First-principles data

At the r2SCAN level, a V(Bi)× center in a sheet of BiSeBr (36-site supercell) shows a total magnetic moment per cell of 3 μB and a maximum local spin moment of 0.465 μB.
According to HSE06, Ti2MoC2N (Imm2) has a calculated bandgap energy of 0.00 eV.
At the r2SCAN+D3(BJ) level, a Bi(Se) center (site 4 of 4) in In₃Ga₅Se₄S₄ (#156) (1 out of 12) shows a unit-cell parameter a of 3.787 angstrom, a c lattice constant of 32.22 angstrom, a mean distance between the dopant and its 3 nearest neighbours of 2.658 angstrom and a relative change in volume per atom of 0.997 %.
At the HSE06 level, a (111)-cut slab of TaH₂ (roughly 10 Å in thickness, outermost H sites occupied by O) shows a work function φ of 4.93 eV.
According to PBEsol+DMFT, Ca₃NiMnO₆ (#167) (remark: not the ground state) has a largest paramagnetic-state d-shell local moment at long times of 2.931 μB and a maximum short-time (τ = 0) d-shell moment of 3.127 μB.
At the PBEsol level, Ta₄Nb₅ (#164) shows an average volume per atom of 17.6 Å³/atom.
According to r2SCAN, a V(Se)× center (next to 2 Cd and 2 Zn) in Cd₃ZnSSe₃ (#38) (32-site supercell) has a mean radial shift ⟨Δr⟩ of the defect's first neighbours (negative if inward) of -0.079 angstrom and a max. displacement of host atoms of 0.730 angstrom.
At the r2SCAN level, TaNb₂Si₆ (#21) shows an average volume per atom of 14.5 Å³/atom.
At the PBEsol level, YTi₂Co₃ (#123) shows a formation energy per atom of -0.32 eV per atom.
At the LDA level, a Teᵢ× center in Mo₄S₄Se₃Te (#8) (supercell size: 24 atoms, reference: pure elements) (remark: doubtful: it includes the strain energy of another functional's geometry) shows a formation enthalpy of 2.19 eV.
According to PET-OMAD-S (machine-learned potential), V₂Rh₃(110) surface (#71) (8.6-Å-thick slab) has a γ_surf of 2.18 J m⁻².
According to PBEsol, Ba₂Ta₁₅O₃₂ (#148) has an average volume per atom of 12.6 Å³/atom. As measured, it has a volume of 12.61 Å³/atom (diffraction).
At the vdW-DF-cx level, RbK₅P₂(11-20) surface (#156) (5.7-Å-thick slab) shows an ionisation energy of 1.00 eV.
At the HSE06 level, the (110) surface of CoPtZn2 (Fm-3m) (10.4 Å film) shows a magnetization M of 0.43 μB per atom.
According to mBEEF, Ru₂Co₃(100) surface (#12) (7.2-Å-thick slab) (remark: doubtful: it includes the strain energy of another functional's geometry) has a γ_surf of 2.67 J m⁻².
At the r2SCAN level, Se substituting for Mo in MoP2 (Cmc21) (1 in 12) shows a near-Fermi-level density of states (DOS, window half-width ≈ 0.4 eV) of 0.173 states/eV per atom.